CdCu2Zn4 (space group No. 139) by r2SCAN → cell volume per atom 14.5 Å^3/atom
TiV2O4 (space group No. 74) by r2SCAN → cell volume per atom 10.9 Å^3/atom
Pb3Cd2S3Te2 (space group No. 160) by r2SCAN → formation energy per atom -0.57 eV atom⁻¹
ScAl3O6 (space group No. 187), lattice fixed to that of ScGa3O6 by HSE06 → calculated minimum direct band gap 4.705 eV
Ga2BSb3 (space group No. 156) by LDA → formation energy per atom 0.19 eV atom⁻¹
VRe (space group No. 221) by PBEsol+DMFT → maximum dynamically screened moment of a d shell in the paramagnetic state 0.086 μB, largest instantaneous d-shell magnetic moment 1.754 μB, quasiparticle mass enhancement 1/Z 1.082
CsK3Ag2As2 (space group Pm) by HSE06 → formation energy per atom -0.43 eV atom⁻¹
YHBrI (space group No. 186), under uniaxial strain of +2% in the [0001] direction, other dimensions fixed by PET-OMAD-S+D3(BJ) (machine-learned potential) (remark: without LO-TO splitting) → top zone-centre optical mode 1055 cm-1
BaSi2 (space group No. 191), +1% [11-20] uniaxial strain by BEEF-vdW (remark: without LO-TO splitting) → top zone-centre optical mode 414 cm-1 [expt.: BaSi2 (orthorhombic, Pnma): highest zone-centre phonon = 486 cm⁻¹ (film, Raman microscopy)]
LaLuO3 (space group No. 194) by r2SCAN+rVV10 → cell volume per atom 16.0 Å^3/atom
GeBr2 (space group No. 164) by rVV10 → cell volume per atom 29.8 Å^3/atom [expt.: GeBr2 (P21/c): volume = 30.49 Å³/atom (diffraction)]
Sn2Cd3SeTe4 (space group No. 166) by r2SCAN+rVV10 → softest optical mode frequency at q = 0 (negative if unstable) 31.74 cm-1
Ba2GaNbO6 (space group No. 225) by G0W0+BSE → binding energy E_bind of the lowest momentum-direct exciton 1.016 eV, refractive index at 589 nm including excitonic effects 2.163
rock-salt BaTe (space group No. 225) by RS-DDH → calculated E_gap 2.56 eV
ordered In0.4Ga0.6Sb (space group No. 44) by mTASK → electron effective mass m* 0.02 m₀
Ga3AlP2As2 (space group No. 156), under uniaxial strain of +2.4% in the [1-100] direction, other dimensions fixed by r2SCAN → elastic strain energy 5.804 meV per atom, uniaxial stress σ (positive in tension) 3.536 GPa
In4AlPAs4 (space group No. 44), pressure: 4.5 GPa by HSE06 → calculated E_gap 1.33 eV
TiSn2Se6 (space group C2/m), -3.6% uniaxial strain along [010], other dimensions held by r2SCAN+rVV10 → density of states N(E) averaged over approximately E_F ± 0.2 eV 0.173 states/eV per atom
YAgSe2 (space group No. 164) by HSE06 → calculated E_gap 1.72 eV
ordered InP0.6As0.4 (space group No. 160) by PBEsol (remark: doubtful: the gap is so narrow that the bands may be crossed or inverted) → calculated minimum direct band gap 0.088 eV [expt.: InP0.6As0.4 (alloy, F-43m): band gap = 0.93 eV (film, 4 K, photoluminescence)]
GaAl2N3 (space group No. 44), pressure: 3 GPa by PBEsol → softest optical mode frequency at q = 0 (negative if unstable) 211.1 cm-1, directionally averaged lattice thermal conductivity κ_L at 300 K 114.3 W/(m K), mean κ_lat of the monoisotopic crystal at T = 300 K 120.1 W/(m K)
NiCu5 (space group No. 10) by optB86b-vdW → density of states N(E) averaged over approximately E_F ± 0.2 eV 0.421 states/eV per atom
Ta10NiPt (space group No. 12) by PBEsol → incompressibility 222 GPa
Ca2CdS3 (space group No. 71) by PBEsol → softest optical mode frequency at q = 0 (negative if unstable) -106.3 cm-1
HfZrSnS6 (space group No. 8) by SevenNet-l3i5+D3(BJ) (machine-learned potential) → isotropic shear modulus μ (Hill approximation) 24.38 GPa, Young's modulus (Voigt–Reuss–Hill average) 61.24 GPa, frequency of the highest optical mode at Γ in the computed cell 330.1 cm-1, formation energy referenced to the C2/m phases of Hf2SnS6 and Zr2SnS6 0.381 meV per atom, Poisson's ratio (Hill) 0.256
In6WO12 (space group R-3) by HSE06 → calculated minimum direct band gap 3.729 eV
ordered Cd0.5Hg0.5S (space group No. 122) by HSEsol → calculated E_gap 1.09 eV
Rh2Al3 (space group No. 164), lattice fixed to that of Pt2Al3 by r2SCAN (remark: without LO-TO splitting) → top zone-centre optical mode 322 cm-1
HfSnSe2Te2 (space group P3m1) by rVV10 → formation energy per atom -0.57 eV atom⁻¹
Zn3AsBrCl2 (space group No. 6) by PBEsol → polycrystalline longitudinal elastic wave velocity v_l 3.316 km s⁻¹, transverse sound velocity v_t of the polycrystalline aggregate 1.774 km s⁻¹, Debye temperature Θ_D from the average sound velocity 201.2 K
3R-WS2 (space group No. 160), (0001)-plane biaxial strain: +4.5% by rev-vdW-DF2 → cell volume per atom 19.1 Å^3/atom [expt.: unstrained WS2 (R3m): volume = 17.74 Å³/atom (diffraction)]
RbSrCaO6I (space group R3) by rev-vdW-DF2 → cell volume per atom 17.0 Å^3/atom